Calculated properties

According to DFT (PBEsol), monoclinic Cd4SSe2Te in No. 6 ((001) biaxial strain, ε = +1%) (remark: doubtful: the gap is so narrow that the bands may be inverted) has a conduction-band effective mass of 0.05 mₑ.
According to DFT-LDA, trigonal Pb2CGe in No. 156 has a density of states within about 0.2 eV of the Fermi energy of 0.322 states/eV per atom.
At the RPBE level, zinc-blende silver monochloride (uniaxially strained by +2% along [110]) shows a volume per atom of 30.1 Å³/atom. When unstrained AgCl (Fm-3m) is measured, the volume is 21.33 Å³/atom (diffraction).
At the PBE+D3(BJ) level, monoclinic RbAlPBr in No. 9 ((100) biaxial strain, ε = +0.5%) shows a hole effective mass (harmonic mean over directions) of 2.068 mₑ, an energy relative to the unstrained structure of 0.137 meV/atom and an average in-plane stress (tensile positive) of 0.165 GPa.
At the PET-MAD-S 1.6 (machine-learned potential) level, hexagonal AgBeAs in No. 194 shows a volume per atom of 17.2 Å³/atom.
At the r2SCAN meta-GGA level, tetragonal potassium hexabromostannate(IV) (K2SnBr6) in No. 128 shows a formation energy of -1.48 eV/atom. In the lab, K2SnBr6 (P21/c) shows a formation enthalpy of -1214 kJ/mol, or -1.398 eV per atom (at 298 K, by solution calorimetry).
At the DFT (PBEsol) level, a sheet of Bi2Sb2SeTe5 shows an a-axis length of 4.246 angstrom, a b-axis lattice constant of 7.355 angstrom, an average distance from each atom to its closest neighbor of 2.942 angstrom and a thickness between the outermost atoms of 7.494 angstrom.
At the DFT (PBEsol) level, orthorhombic Sr2HfTiO6 in No. 38 shows a G_VRH of 85.00 GPa, a Young's modulus (Voigt–Reuss–Hill average) of 215.0 GPa, a Poisson's ratio ν_H in the Hill approximation of 0.265, a longitudinal wave velocity of the polycrystalline aggregate of 6.452 km s⁻¹ and a shear sound speed (polycrystalline) of 3.648 km s⁻¹.
According to DFT (PBEsol), TlGaPAs in Pmm2 has a mass per unit volume of 6.375 g/cc, an average distance from each atom to its closest neighbor of 2.466 angstrom, an a-axis length of 4.080 angstrom, a b-axis lattice constant of 4.119 angstrom, a unit-cell parameter c of 5.889 angstrom and a mean bond length between the Tl site and its 4 nearest neighbours of 2.619 angstrom.
At the DFT (PBE) level, trigonal SiSn in No. 164 shows a frequency of the lowest Γ-point optical mode (negative values denote imaginary frequencies) of 52.51 1/cm.
At the r2SCAN meta-GGA level, SnSi3 in P3m1 shows a computed minimum vertical band gap of 0.358 eV.
At the DFT (PBEsol) level, Ba3HfTi2O9 in Pmm2 (remark: doubtful) shows a hole effective mass (harmonic mean over directions) of 1.206 mₑ.
At the DFT (PBE) level, Cs2Ge2Br3I3 in Pmmm (at 1 GPa) shows a computed minimum vertical band gap of 0.370 eV.
According to SevenNet-l3i5 (machine-learned potential), orthorhombic Zr3NbO8 in No. 47 has a volume per atom of 11.2 Å³/atom.
According to DFT (PBEsol), sulvanite-type copper tantalum sulfide has a computed minimum vertical band gap of 2.299 eV.
At the PBE+U level, monoclinic Co3Mn2RuO8 in No. 12 shows an a-axis length of 10.32 angstrom, a b-axis lattice constant of 6.097 angstrom, a unit-cell parameter c of 6.075 angstrom and a β (conventional cell) of 125.2 °.